DFT (LDA) gives the (100) surface plane of monoclinic ZnMg2O3 (P2_1/m) (5.1 Å thick film) a calculated energy band gap of 0.97 eV.

rev-vdW-DF2 gives a sheet of SnO2 (P63mc) (5 layers) (remark: doubtful) an electron affinity (EA) of 6.93 eV. In the lab, SnO2 (P42/mnm) shows an electron affinity of 4.45 eV.

DFT (r2SCAN) predicts that A15 GaNb3 has an electronic DOS in a window of about ±0.4 eV centered on the Fermi energy of 1.211 states/eV per atom.

DFT (PBE) predicts that the (100) surface plane of monoclinic ScGaO3 (C2/m) (6.3 Å thick film) has a surface energy of 0.47 J/m^2.

DFT (PBEsol) gives a Se substitutional on As (Se_As) in tetragonal AlAs (I-4m2) (-1% biaxial strain in the (001) plane, 1/27 doping) (remark: doubtful) a substitution energy of 0.15 eV.

SevenNet-0 (machine-learned potential) gives the (11-20) surface plane of hexagonal Zr3Hf (P-6m2) (9.5 Å thick film) a surface energy of 1.59 J/m^2.

TPSS gives isoferroplatinum (FePt3) (remark: not the ground state) a maximum local spin moment of 3.183 Bohr magnetons. In experiments on it, the ordered moment is 3.3 μB (for Fe).

DFT (PBE) predicts that a 2D sheet of orthorhombic WSSe (Imm2) (2-layer) has an ionization potential of 5.06 eV.

PET-OMat-S (machine-learned potential) gives the (110) surface plane of tetragonal CoFe2Mn (P4mm) (4.0 Å thick film) a surface energy of 2.45 J/m^2.

DFT (PBEsol) gives tetragonal AlCu2Ag2 (I4mm) (remark: without LO-TO splitting) an ω_max(Γ) of 283 cm-1.

DFT (r2SCAN) predicts that neutral Zn on the Ti site (Zn_Ti) in CsCl-type ZnTi (Zn-rich limit, 32-atom supercell) has an energy of formation of 0.19 eV.

PBE+D3(BJ) predicts that a 2D sheet of skippenite (Bi2Se2Te) (R-3m) (3-layer) has an average distance from each atom to its closest neighbor of 2.946 angstrom, a thickness t measured between outermost atomic centres of 26.66 angstrom and a mean layer spacing of 9.689 angstrom.

rigid-ion Morse (force field) predicts that ZnSnO3 (C2/m) has a polycrystalline shear modulus in the Voigt-Reuss-Hill approximation of 55.35 GPa and a Young's modulus E in the Hill approximation of 147.8 GPa.

DFT (PBEsol) predicts that PbSnTe2 (R-3m) has an atomic volume of 32.3 Å³/atom.

DFT (PBEsol) gives In4Ga4Se6TeS (Amm2) a formation energy per atom of -0.44 eV atom⁻¹.

DFT (PBEsol) predicts that the (010) surface plane of monoclinic AlCu2ScO4 (C2/m) (6.1 Å thick film) has an electron affinity (EA) of 2.55 eV.

PBE+D3(BJ) predicts that a neutral Zr vacancy (V_Zr) in trigonal Zr2Hf3Se10 (P-3m1) (supercell size: 45 atoms) has an avg. 1NN radial relaxation around the defect (+ outward, − inward) of -0.137 angstrom and a maximum host-atom displacement of 0.142 angstrom.

DFT (LDA) gives NbSeSBr2 (P-1) (remark: doubtful) an electron effective mass of 1.83 mₑ.

DFT (PBEsol) predicts that a 2D sheet of PbSnSe2 has an average distance from each atom to its closest neighbor of 2.744 angstrom, a thickness t measured between outermost atomic centres of 2.818 angstrom, a cell parameter a of 6.073 angstrom, a b-axis length of 6.075 angstrom, an average distance from Sn to its 5 nearest neighbors of 2.970 angstrom and an average distance from Pb to its 5 nearest neighbors of 2.990 angstrom.

DFT (PBEsol) predicts that the (11-20) surface of Al3AsSb2 (P3m1) (10.6 Å film) has a calculated energy band gap of 0.49 eV.

DFT (r2SCAN) gives Mn at a substitutional site (Mn_Fe) in bcc Fe (dopant: Mn, 12.5%) an electronic DOS in a window of about ±0.4 eV centered on the Fermi energy of 0.646 states/eV per atom, a spin polarization near the Fermi level of -60.51 %, a cell spin magnetic moment of 21.85 Bohr magnetons and a maximum local spin moment of 3.256 Bohr magnetons.

DFT (PBE) gives a thin film exposing the (101) face of CuAl2 (about 8 Å thick, with zinc in place of the outermost copper) a calculated energy band gap of 0.00 eV.

hybrid DFT (HSE06) gives the (11-20) surface of Ga2BAs3 (P3m1) (7.7 Å film) an electron affinity (EA) of 3.97 eV.

DFT (PBE) gives monoclinic Si4C2SnGe (Pm) a polycrystalline shear modulus in the Voigt-Reuss-Hill approximation of 76.37 GPa, a Young's modulus E in the Hill approximation of 184.3 GPa, a maximum zone-centre phonon frequency ω_max of the modelled cell of 726.0 cm-1 and a mixing energy relative to Si2CGe and Si2CSn in the Pmn21 structure of 11.85 meV atom⁻¹.

SevenNet-0 (machine-learned potential) gives zinc-blende GaP an atomic volume of 20.9 Å³/atom. Experimentally, it has a volume of 20.24 Å³/atom (diffraction).

DFT (r2SCAN) predicts that the (001) surface plane of VO2(R) (4.2 Å thick film) has a maximum local spin moment of 0.881 Bohr magnetons.

DFT (PBEsol) gives the (11-20) surface plane of trigonal MoWNb (P3m1) (6.7 Å thick film) an average distance from each atom to its closest neighbor of 2.681 angstrom, a vertical distance between the film's topmost and bottommost nuclei of 4.544 angstrom and a minimum distance between any two atoms of 2.651 angstrom.

HSE06@PBE predicts that monoclinic Sn2ZrS6 (C2/m) has a calculated energy band gap of 1.32 eV.

PET-OMat-S (machine-learned potential) predicts that hexagonal TlScS2 (P6_3/mmc) has an atomic volume of 23.5 Å³/atom.

DFT (PBEsol) gives a S substitutional on Cl (S_Cl) in tetragonal Rb2ClI (P4/mmm) (1 out of 8) a substitution energy of 3.15 eV.

PBE+D3(BJ) predicts that CsLaNF (R3m) (remark: doubtful: it includes the strain energy of another functional's geometry) has a formation energy per atom of -1.89 eV atom⁻¹.

DFT (LDA) predicts that neutral Sb on the Ga site (Sb_Ga) (next to 4 As) in rhombohedral Ga2AsSb (R3m) (pure-element reservoirs, 32-atom supercell) (remark: doubtful: it includes the strain energy of another functional's geometry) has an energy of formation of 1.91 eV.